Computed values

tetragonal CuPd2Pt (P4/mmm) / LDA / density of states within about 0.2 eV of the Fermi level 0.912 states/eV per atom / mean Fermi velocity 4.086 10⁵ m/s / shear modulus (Hill average) 70.84 GPa / Young's modulus (Hill average) 193.3 GPa / elastic constant C11 293.2 GPa / elastic constant C12 197.4 GPa
tetragonal AlCCrNi2 (P4/mmm) / HSE06 / volume 11.0 Å³/atom
rhombohedral Al2As7B3Ga2 (R3m), at 15 GPa / r²SCAN / lattice constant a 3.571 Å / lattice constant c 63.07 Å / density 5.366 g/cm³ / mean distance to the nearest neighbour 2.156 Å / shortest distance from Al to its first shell of neighbours 2.279 Å / longest distance from Al to its first shell of neighbours 2.358 Å
tetragonal As4Au3Ca2 (P4mm) / r²SCAN / density of states within about 0.2 eV of the Fermi level 0.416 states/eV per atom
orthorhombic Fe3MnNi5Pd (Pmm2) / r²SCAN (remark: doubtful: it relaxed to a cell whose proportions differ from the given one's by over 8%) / density of states within about 0.2 eV of the Fermi level 0.626 states/eV per atom / spin polarisation near the Fermi level -53.71 % / shear modulus (Hill average) 70.82 GPa / Young's modulus (Hill average) 187.4 GPa / largest spin moment on one atom 3.726 μB / Poisson's ratio (Hill average) 0.323
Ni8As2P (C2/m) / PBEsol / volume 11.2 Å³/atom
tetragonal Ni2Si2Zr (I4/mmm), (100) plane strained biaxially by -2% / LDA / density of states within about 0.2 eV of the Fermi level 0.533 states/eV per atom
orthorhombic CaCl3Li (Cmc21) / LDA / volume 20.4 Å³/atom
InAlBAs3 (P3m1), P3m1 order with 33% unlike pairs / GAM / density of states within about 0.4 eV of the Fermi level 0.057 states/eV per atom
rhombohedral gallium(II) sulfide (GaS) (R-3m), (10-10) plane strained biaxially by +2% / HSE06+D3 / calculated band gap 2.57 eV; vs expt.: GaS (3-layer polytype, R-3m): band gap = 2.55 eV (film, room-temperature photoluminescence)
monoclinic C2H6Mg (P21/c), lattice parameters set to C2H6Zn values / HSE06+D3(BJ) / mean electron effective mass 0.54 m_e
TiNiAl4 (I212121) / MEAM (force field) / volume 15.1 Å³/atom